How well do first-principles methods describe CsCu5Se3 (Pmma)?

Band gap. Calculations give 0.95 eV with HSE06 and 0.37 eV with r2SCAN. Experiment gives 1.4 eV (optical absorption).

Volume. Calculations give 19.85 Å³/atom with PBEsol, 20.9 Å³/atom with SevenNet-l3i5 (machine-learned potential), 20.6 Å³/atom with r2SCAN and 21.4 Å³/atom with HSE06. Measurements give 20.49 Å³/atom (300 K, diffraction).